DFT results

Task: estimate the r²SCAN result for GaIn4BSb6 (space group #8).
Answer: enthalpy of formation -0.02 eV per atom

Task: estimate the PBE result for SnAgNaBaSe4 (space group #5) (pressure: 1 GPa).
Answer: longest Ba–neighbour distance in the first coordination sphere 3.485 Å and ΔV/V -3.196 %

Q: What does PBEsol give for delafossite CoPtO2 (uniaxial strain ∥ [11-20]: -4.5%, transverse dimensions constant) (remark: doubtful: two programs disagree under PBEsol)?
A: The average electron speed at the Fermi level is 5.542 10⁵ m/s.

Q: What does PBE give for CrVLu2O6 (space group #123) (in the unit cell of La2VCrO6)?
A: The average nearest-neighbor distance ⟨dNN⟩ is 2.101 Å and the average nearest-neighbor distance at the 12-coordinate Lu site is 2.763 Å.

Q: What does PET-MAD-S 1.6 (machine-learned potential) give for WTaC2 (space group #156)?
A: The enthalpy of formation is 0.13 eV per atom.

Task: estimate the SevenNet-l3i5 (machine-learned potential) result for ordered Zr0.25Ti0.75O2 (space group #8).
Answer: enthalpy of formation -3.10 eV per atom

Task: estimate the r2SCAN+D3(BJ) result for AlB3N3As (space group #25).
Answer: enthalpy of formation -0.45 eV per atom

Task: estimate the MACE-MPA-0 (machine-learned potential) result for AlCuNiRu (space group #99).
Answer: c44 120.9 GPa, Poisson's ratio (Hill) 0.338, isotropic aggregate VP 5.644 km s⁻¹, aggregate shear-wave velocity VS 2.791 km s⁻¹ and Debye temperature derived from elastic moduli 402.8 K

Q: What does HSE06 give for Ag2CuClBr2 (space group P3m1)?
A: The theoretical minimum direct band gap is 1.784 eV.

Task: estimate the PBEsol result for LuYO3 (space group #164).
Answer: modulus of rigidity (Hill average) 52.10 GPa, modulus of elasticity (Hill average) 141.1 GPa, c11 272.4 GPa, c12 159.2 GPa, c13 107.9 GPa and c33 193.5 GPa

Q: What does PBEsol give for ScLuSi2O7 (space group #5) (+1.2% biaxial strain parallel to (100)) (remark: doubtful)?
A: The hole effective mass (harmonic mean over directions) is 2.870 m_e.

Task: estimate the r²SCAN result for GaScO3 (space group #155) (remark: doubtful: it includes the strain energy of another functional's geometry).
Answer: enthalpy of formation -2.93 eV per atom

Q: What does LDA give for anatase-type SnO2?
A: The atomic volume is 13.7 Å3/atom.
Experiment gives SnO2 (P42/mnm) a volume of 11.92 Å³/atom (diffraction).

Task: estimate the PBE result for Ni2GeSi (space group Pmm2) (-1% uniaxial strain along [100]).
Answer: longest Si–neighbour distance in the first coordination sphere 2.773 Å and avg. transverse strain εT 0.481 %

Task: estimate the r²SCAN result for zincblende GaP.
Answer: modulus of rigidity (Hill average) 57.43 GPa, modulus of elasticity (Hill average) 142.0 GPa, c11 141.0 GPa, c12 63.85 GPa and c44 74.97 GPa
Experimentally, it has a shear modulus of 56.5 GPa, a Young's modulus of 140 GPa, a C11 of 142 GPa (cubic, single crystal, 298 K), a C12 of 62.4 GPa and a C44 of 70.3 GPa (298 K).

Q: What does MACE-MPA-0 (machine-learned potential) give for Zr4C3N (space group #221)?
A: The enthalpy of formation is -1.13 eV per atom.

Task: estimate the PBEsol result for Cd4HgSe5 (space group Imm2).
Answer: modulus of rigidity (Hill average) 15.22 GPa and modulus of elasticity (Hill average) 41.58 GPa

Task: estimate the HSE06 result for ZnLaAsO (space group #129) (pressure: 4 GPa).
Answer: theoretical electronic band gap 1.18 eV
Experimentally, ZnLaAsO (tetragonal ZrCuSiAs-type, P4/nmm) at ambient pressure has a band gap of 1.5 eV (quoted from earlier work).

Task: estimate the HSE06 result for Ba2TiSnO6 (space group P4/mmm) (-0.8% biaxial strain in the (100) plane) (remark: doubtful: it includes the strain energy of another functional's geometry).
Answer: strain energy -3.400 meV per atom

Task: estimate the PBE result for BiHg2Br (space group #166).
Answer: density of states within about 0.2 eV of the Fermi energy 0.472 states/eV per atom and average electron speed at the Fermi level 5.714 10⁵ m/s

Task: estimate the revTPSS result for MnC2O6 (space group #14) (magnetic moments reversed on every other (001) plane) (remark: doubtful: it includes the strain energy of another functional's geometry).
Answer: energy difference ΔE with respect to the ferromagnetically initialised state -11.16 meV per Mn atom

Q: What does EAM (force field) give for PdPtCo2 (space group #65) (uniaxial strain ∥ [001]: +2%, transverse dimensions constant)?
A: The longitudinal stress in uniaxial tension (+) or compression (−) is 6.292 GPa.

Q: What does PET-OMAD-S+D3(BJ) (machine-learned potential) give for ordered GaTe0.5Se0.5 (space group #160) (-3.6% biaxial strain in (0001), no Poisson relaxation)?
A: The strain energy is 24.36 meV per atom and the average in-plane stress (tensile positive) is -4.665 GPa.

Task: estimate the PET-OMat-S (machine-learned potential) result for GeBiSbSe4 (space group #160) (+1.5% biaxial strain in (0001), no Poisson relaxation) (remark: doubtful: it relaxed to a cell whose proportions differ from the given one's by over 8%).
Answer: strain energy 3.110 meV per atom and average in-plane stress (tensile positive) 1.230 GPa

Q: What does PET-OMat-S (machine-learned potential) give for Au2CuIn3Sn6 (space group P3m1) (+0.8% biaxial strain in the (0001) plane)?
A: The atomic volume is 26.1 Å3/atom.

Q: What does PBE give for Sn2NiPd (space group #11)?
A: The average first-shell bond length around the Sn site is 2.767 Å.

Q: What does r²SCAN give for ordered WGe0.5Si1.5 (space group #10)?
A: The min. Ge–1NN distance is 2.636 Å and the longest Ge–neighbour distance in the first coordination sphere is 2.725 Å.

Task: estimate the MACE-MPA-0 (machine-learned potential) result for Co4MoTi (space group #166).
Answer: K0 178 GPa

Q: What does AM05+U give for half-Heusler BiPtDy (-0.5% biaxial strain parallel to (001)) (remark: doubtful: the cells may be in different spin or electronic states, so their differences needn't come from the stated change)?
A: The density of states within about 0.2 eV of the Fermi energy is 1.716 states/eV per atom, the average electron speed at the Fermi level is 1.130 10⁵ m/s, the spin polarisation near the Fermi level is -82.10 % and the highest spin moment of any atom is 4.577 Bohr magnetons.

Q: What does PBEsol give for corundum (Al2O3)?
A: The theoretical electronic band gap is 6.00 eV.
Experimentally, Al2O3 (R-3c) has a band gap of 8.8 eV (α, 300 K).

Task: estimate the PBE+D3(BJ) result for 1T'-TaTe2.
Answer: min. NN distance for Ta 2.671 Å

Q: What does PBE give for ordered In0.5Ga0.5As (space group #160) (in the unit cell of InGaSb2)?
A: The lowest zone-center optical phonon frequency (negative if imaginary) is 55.52 cm⁻¹.